First-principles data

Q: What does LDA give for a sheet of BN in P-6m2 (5 ML)?
A: The cleavage energy Ecl is 0.16 J/m².

Q: What does AM05 give for indium aluminum gallium nitride (In2Al5Ga3N10) in Pm (remark: doubtful: it includes the strain energy of another functional's geometry)?
A: The heat of formation is -0.68 eV/atom.

Q: What does PBEsol give for the (10-10) facet of 6H-SZn in P6_3mc (4.4 Å slab)?
A: The ionisation energy is 4.93 eV.
Measurements on SZn (phase not stated) find an ionisation energy of 7.5 eV.

Q: What does PBEsol give for the W-Nb compound WNb3 in Pmmm (-0.8% biaxial strain in the (100) plane ({110} of the parent cubic lattice))?
A: The a is 3.211 Å, the cell parameter along the b axis is 4.538 Å and the length of lattice vector c is 4.626 Å.

Q: What does SevenNet-0 (machine-learned potential) give for a neutral N monovacancy (next to 2 B) in Al2B3N4P in Cm (30-atom supercell, elemental reference states)?
A: The formation enthalpy is 3.79 eV.

Q: What does LDA give for Ta substituting for Hf in HfTiO4 in P21212 (1 in 4)?
A: The total magnetization of the cell is 1 Bohr magnetons and the largest local magnetic moment (spin contribution) is 0.270 Bohr magnetons.

Q: What does HSE06@PBE give for a sheet of 2H-S2Sn in P-3m1 (1 monolayer)?
A: The CBM depth below vacuum is 4.95 eV.
In the lab, S2Sn (P-3m1) shows an electron affinity of 4.16 eV (single crystal, 300 K, slight surface contamination, possible band bending, XPS and IPES).

Task: estimate the HSEsol result for a S substitutional on Br in BrClN2Th2 in P2_1/m (substituted fraction x = 1/4).
Answer: calculated widest band gap in the vicinity of the Fermi level 2.716 eV, calculated HOMO-LUMO energy gap ΔEHL 0.379 eV, total magnetization of the cell 1 Bohr magnetons and largest local magnetic moment (spin contribution) 0.550 Bohr magnetons

Q: What does PBEsol give for the (1 0 0) facet of cobalt zirconium silicide (Co2ZrSi2) in I4/mmm (3.7 Å slab)?
A: The vacuum work function is 4.69 eV.

Q: What does PBE+D3(BJ) give for ordered Na0.75Li0.25Cl in Pm-3m (remark: doubtful: the cell and its end members may not have kept one structure)?
A: The formation energy referenced to the Fm-3m phases of NaCl and LiCl is 28.01 meV per atom.

Task: estimate the PBEsol result for the (1 1 0) facet of V-Pt-Ni compound VPtNi in Pmmm (6.4 Å slab).
Answer: avg. NN distance rNN 2.494 Å, film thickness t from the outermost nuclear positions 4.238 Å and minimum nearest-neighbour distance 2.398 Å

Task: estimate the PBEsol result for a Ga substitutional on Si in C11b NbSi2 in I4/mmm (substituted fraction x = 1/18).
Answer: mean density of states in a window of roughly ±0.4 eV centred on EF 0.383 states/eV per atom

Q: What does PBE+D3 give for the (11-20) facet of Al2NP in R3m (6.9 Å slab) (remark: doubtful: it includes the strain energy of another functional's geometry)?
A: The surface energy per unit area is 0.69 J/m².

Task: estimate the WC result for tantalum titanium niobium boride (Ta2TiNbB4) in P2/m.
Answer: mean density of states in a window of roughly ±0.4 eV centred on EF 0.242 states/eV per atom

Task: estimate the r2SCAN result for ordered Si0.5Ge0.5 in Ama2.
Answer: a 3.924 Å, cell parameter along the b axis 11.08 Å and length of lattice vector c 7.843 Å

Task: estimate the PBE result for a sheet of hafnium zirconium tantalum sulfide (HfZrTaS6).
Answer: vacuum work function 5.20 eV

Task: estimate the HSEsol result for Fe2AsI in P4mm.
Answer: net spin moment 1.50 μB/atom

Task: estimate the HSE06@PBE result for the (10-10) facet of hexagonal SeZn (7.0 Å slab).
Answer: calculated band gap Eg 2.75 eV
As measured, SeZn (P63mc) has a band gap of 2.87 eV (at 15 K, by transmission spectroscopy, on a single crystal).

Task: estimate the PBEsol result for a P substitutional on S in lithium sulfide (Li2S) in Immm (1-in-8 doping, with +3.6% equibiaxial strain parallel to (110)).
Answer: substitution energy 3.69 eV

Task: estimate the HSE06 result for neutral interstitial Cu in B4 MgSe (calculated in a cell of 36 atoms).
Answer: calculated widest band gap in the vicinity of the Fermi level 2.581 eV, calculated HOMO-LUMO energy gap ΔEHL 0.334 eV and largest local magnetic moment (spin contribution) 0.132 Bohr magnetons
Experimentally, undoped MgSe (zincblende, F-43m) has a band gap of 4.0 eV.

Q: What does PBE give for the (001) surface of MgGeO3 in C2/m (22.9 Å film)?
A: The surface energy per unit area is 1.21 J/m².

Q: What does r2SCAN give for a neutral Ga monovacancy in wurtzite GaN in P6_3mc (calculated in a cell of 36 atoms)?
A: The total magnetization of the cell is 3 Bohr magnetons and the largest local magnetic moment (spin contribution) is 0.502 Bohr magnetons.

Task: estimate the PBE result for vanadium titanium silicide (VTi3Si4) in Pmmm.
Answer: mean density of states in a window of roughly ±0.4 eV centred on EF 0.634 states/eV per atom

Q: What does r2SCAN give for Ta6NbSbN8O8 in P1?
A: The heat of formation is -1.92 eV/atom.